Simulation summary

Formula, Symmetry, Case, Theory, Remark, Result, measured
Mg2Cd3S5, R-3m, "(11-20) slab, 3.8 Å thick film", HSE06, -, ionization potential 6.1 eV, -
Na2CoSnO4, P2/m, "point defect Pb_Sn, 1 out of 4", HSE06, -, computed widest gap near the Fermi level 2.255 eV; computed gap between filled and empty levels 2.255 eV; net spin moment of the cell 12 μB; largest spin moment on one atom 2.698 μB, -
BaRhPdSb2, P4/nmm, "(100) slab, 9.4 Å thick film", PBEsol+DMFT, -, largest lasting moment of a d shell in the paramagnet 0.098 μB; largest instantaneous moment of a d shell 1.166 μB; mass enhancement of the quasiparticles 1.057, -
ZrPtGe, P63mc, "Al substituting for Ge, 1 in 12", PBEsol, -, density of states within about 0.4 eV of the Fermi level 0.220 states/eV per atom, -
ZrMoWO8, P3m1, -, HSE06+D3, -, density 4.523 g/cm³; mean distance to the nearest neighbour 1.782 Å; lattice constant a 5.874 Å; lattice constant c 6.131 Å; mean distance from Mo to its 4 nearest neighbours 1.755 Å; mean distance from W to its 4 nearest neighbours 1.775 Å, -
KCr5S8, C2/m, -, SCAN+rVV10, not the ground state, largest spin moment on one atom 2.999 μB, -
In2SnTeO8, Cmmm, "point defect Bi_Sn, 1 out of 4", HSE06, doubtful: it includes the strain energy of another functional's geometry, substitution energy 3.1 eV, -
β-MgMoO4, -, "point defect Zr_Mo (site 1 of 2), 1 out of 4", TASK, -, net spin moment of the cell 2 μB; largest spin moment on one atom 0.734 μB, -
TaGe2, P3212, "point defect W_Ta, 1 out of 9", vdW-DF3-opt2, -, density of states within about 0.4 eV of the Fermi level 0.325 states/eV per atom, -
CaMg5P4, P-3m1, "point defect Va_P (q = 0) (next to 7 Mg), 40-atom supercell", r2SCAN, -, largest spin moment on one atom 0.061 μB, -
MgV5Ru6, -, "(001) film, about 13 Å thick ({110} on the underlying cubic axes), with Fe for the outermost Ru", r2SCAN, doubtful, work function 4.6 eV, -
Si2Te, -, "point defect Va_Si (q = 0) (next to 2 Si and 2 Te) in a sheet, 24-atom simulation cell, Si-rich chemical potentials", vdW-DF3-opt2, doubtful: it includes the strain energy of another functional's geometry, formation energy 0.8 eV, -
HfZrSSe3, P2/m, "point defect Hf_i (q = 0), supercell size: 24 atoms, reference: pure elements", SG4, doubtful: it includes the strain energy of another functional's geometry, formation energy -1.9 eV, -
La2Co4SiGeN2, Amm2, -, PBEsol, -, energy of mixing from LaCo2GeN and LaCo2SiN in the Cmcm structure -0.142 meV/atom; Poisson's ratio (Hill average) 0.296; longitudinal speed of sound in a polycrystal 5.889 km/s; transverse speed of sound in a polycrystal 3.171 km/s; elastic Debye temperature 439.2 K, -
La9Al3N2, P-3m1, "point defect Cd_Al (site 2 of 2), 1 out of 6", OFR2, -, density of states within about 0.4 eV of the Fermi level 0.920 states/eV per atom, -
Ag2PdO2, Immm, -, r2SCAN, -, volume 14 Å³/atom, volume 13.56 Å³/atom (diffraction)
LiNbO3-type ZnTiO3, -, "point defect Mo_Zn, 1 out of 8", PBEsol, "doubtful: differences from other cells or methods may come from unequal k-meshes, smearings or other settings", largest spin moment on one atom 1.066 μB, -
CdZnSe2, I-42d, -, HSE06, -, computed widest gap near the Fermi level 1.823 eV; computed gap between filled and empty levels 1.823 eV, "CdZnSe2 (alloy, F-43m): band gap 2.1 eV (experimental value quoted from Adachi's 2009 compilation)"
NiAgIn2, Imm2, "(010) slab, 4.3 Å thick film", HISS, -, computed band gap 0.0 eV, -
CsI2Br, Pnma, "(001) slab, 9.7 Å thick film", HSEsol, -, ionization potential 6.7 eV, -
Ta4VN5, P-6m2, "neutral Ta vacancy (site 2 of 2), 40-atom cell", PBEsol+DMFT, -, largest lasting moment of a d shell in the paramagnet 0.108 μB; largest instantaneous moment of a d shell 1.720 μB, -
KAuTe2, P4/mbm, -, revTPSS, -, electron effective mass 0.56 m_e, -
MgHgSe2, P1, "neutral Hg vacancy (site 1 of 2), 32-atom cell, from the pure elements", PBEsol, -, formation energy 1.5 eV, -
Ag3In, C2/m, -, r2SCAN, -, density of states within about 0.4 eV of the Fermi level 0.297 states/eV per atom, -
Nb3WS8, Cm, -, MS-PBEl, -, density of states within about 0.4 eV of the Fermi level 0.544 states/eV per atom, -
RaMgSbH, P3m1, -, PBEsol, -, volume 26 Å³/atom, -
Cu2SnTe3, Cm, -, MS1, -, density of states within about 0.4 eV of the Fermi level 0.191 states/eV per atom, -
FrCrSe2, R3m, -, optPBE-vdW, -, largest spin moment on one atom 3.065 μB, -
Ti2GaC, R3m, "(11-20) slab, 9.1 Å thick film", optB88-vdW, -, work function 3.1 eV, -
TiCoCuAl, F-43m, "Hf substituting for Ti, 1 in 8", r2SCAN+SOC, -, density of states within about 0.4 eV of the Fermi level 0.712 states/eV per atom, -
Pd4CoCu3O8, R-3m, -, PBEsol, doubtful, volume 11 Å³/atom, -
Ag2TeI4, I4/m, "point defect As_Te, 1 out of 4", HSE06, -, lattice constant a 8.269 Å; lattice constant c 7.865 Å; mean distance from the doped site to its 4 nearest neighbours 2.859 Å; change in volume per atom -0.579 %, -